We ran r2SCAN on hexagonal S3 Se1 Y4 in P6₃/mmc and found that its ΔE_f is -2.2 eV atom⁻¹.
We ran r2SCAN+rVV10 on the (110) surface of MgGa2GeN4 in Pmn21 and found that its ionisation energy is 5.4 eV.
When a (001) slab of tetragonal B2 C2 Ca1 in I4/mcm is calculated with r2SCAN, the vacuum work function is 1.3 eV.
When tetragonal O1 Pr1 Sb1 Zn1 in P4/nmm is calculated with r2SCAN, the ΔE_f is -1.8 eV atom⁻¹.
When NiRhTe4 in C2/m is calculated with r2SCAN, the ρ_calc is 7.67 g/cc, the decomposition energy (negative if stable) is 9 meV atom⁻¹, the cohesive energy of the solid is 3.54 eV atom⁻¹ and the N(E_F) is 0.38 per eV per atom.
When tetragonal Ge1 Rb2 Se4 Zn1 in I4̄2m is calculated with r2SCAN, the ΔE_f is -1.0 eV atom⁻¹.
We ran r2SCAN on rhombohedral Co1 Fe3 Ga1 in R3̄m and found that its weighted surface energy of the Wulff shape is 2.23 J/m^2, its flatness of the Wulff polyhedron is 1.01, its Wulff shape elongation is 1, its Wulff shape sphericity Ψ is 0.97 and its 5 nm particle formation energy is 0.069 eV atom⁻¹.
We ran HSE06+D3 on Ge3Se2S in C2/m and found that its net spin moment is 0.0 μB/atom.
We ran r2SCAN on orthorhombic Ca1 Ni1 Y1 in Cmcm and found that its ΔE_f is -0.2 eV atom⁻¹.
In the lab, Co1 O6 P2 (C2/c) shows a volume of 11.84 Å³/atom (diffraction). When monoclinic Co1 O6 P2 in C2/c is calculated with r2SCAN+U+rVV10, the mean atomic volume is 12 A^3/atom.
We ran r2SCAN on orthorhombic Ge6 Hf5 Sc5 in Amm2 and found that its Wulff shape elongation is 1.02, its flatness of the Wulff polyhedron is 1.22, its weighted surface energy of the Wulff shape is 1.65 J/m^2, its 5 nm particle formation energy is -0.557 eV atom⁻¹ and its Wulff shape sphericity Ψ is 0.95.
Measurements on Fe1 Si1 (phase not stated) find a saturation moment per atom of 0.1 μB (5 K, disordered alloy, per Fe atom, magnetisation measurements). When cubic Fe1 Si1 in Pm3̄m is calculated with PBEsol, the net spin moment is 0.0 μB/atom.
We ran r2SCAN+rVV10 on orthorhombic Au2 Ba1 Se4 Si1 in I222 and found that its ΔE_f is -0.8 eV atom⁻¹.
When a (105) slab of orthorhombic Li1 O3 Sc2 in Immm is calculated with r2SCAN+rVV10, the E_surf is 1.4 J/m^2.
We ran HSEsol on triclinic Ac1 Al8 In3 Sb12 in P1 and found that its net spin moment is 0.0 μB/atom.
We ran r2SCAN on orthorhombic In4 Ni1 Sr1 in Cmcm and found that its ρ_calc is 7.13 g/cc, its decomposition energy (negative if stable) is 15 meV atom⁻¹, its cohesive energy of the solid is 3.06 eV atom⁻¹ and its N(E_F) is 0.37 per eV per atom.
When Pd2Te in Pnma is calculated with r2SCAN, the ΔE_f is -0.3 eV atom⁻¹.
We ran r2SCANh on Mg3Zn12SnSe16 in Cm (no spin) and found that its ρ_calc is 4.85 g/cc.
When an isolated Co impurity in CrB-type ZrSi is calculated with r2SCAN, the solution energy of Co is 0.03 eV, the enthalpy of dissolution per Co atom at saturation is 0.59 eV, the relaxation volume of the Co solute is 0.7 Å3 and the Co–vacancy binding energy is -0.77 eV.
We ran PBEsol on the (111) surface of Ti6ZnSb in Pm-3 and found that its vacuum work function is 3.7 eV.
We ran r2SCAN on a (100) slab of monoclinic F5 Sr1 Y1 in C2/c and found that its E_surf is 0.6 J/m^2.
When tetragonal YSi₂ is calculated with r2SCAN, the net spin moment is 0.0 μB/atom.
We ran r2SCAN on orthorhombic Ag2 Au1 Gd1 in Pmmn and found that its ΔE_f is -0.4 eV atom⁻¹.
When a (112) slab of orthorhombic Lu1 O4 V1 in Cmcm is calculated with r2SCAN, the ionisation energy is 7.2 eV.
We ran r2SCAN+rVV10 on cubic Cd7 Te8 Zn1 in F4̄3m and found that its net spin moment is 0.0 μB/atom.
We ran r2SCAN on orthorhombic Ag2 Ge1 S2 Se1 in Cmc2₁ and found that its rigidity modulus is 14 GPa and its E-modulus is 38 GPa.
We ran r2SCAN on xenotime-type HoAsO₄ (remark: 4f moments left out) and found that its net spin moment is 0.0 μB/atom.
We ran r2SCAN+rVV10 on a (110) slab of orthorhombic Mo1 Ti1 V2 in Immm and found that its vacuum work function is 4.3 eV.
When a neutral Cu vacancy in Cu2CdSnTeS3 in Cm is calculated with r2SCAN, the change in net magnetic moment per vacancy is 0.00 Bohr magnetons.
Experiment gives Ag1 Bi3 S5 (C2/m) a volume of 24.46 Å³/atom (diffraction). We ran HSE06 on monoclinic Ag1 Bi3 S5 in C2/m and found that its mean atomic volume is 25 A^3/atom.
When Cu3GeO4 in Cmcm is calculated with r2SCAN+rVV10, the rigidity modulus is 21 GPa and the E-modulus is 57 GPa.
We ran r2SCAN on orthorhombic Na1 P1 in P2₁2₁2₁ and found that its ρ_calc is 2.11 g/cc and its cohesive energy of the solid is 2.74 eV atom⁻¹.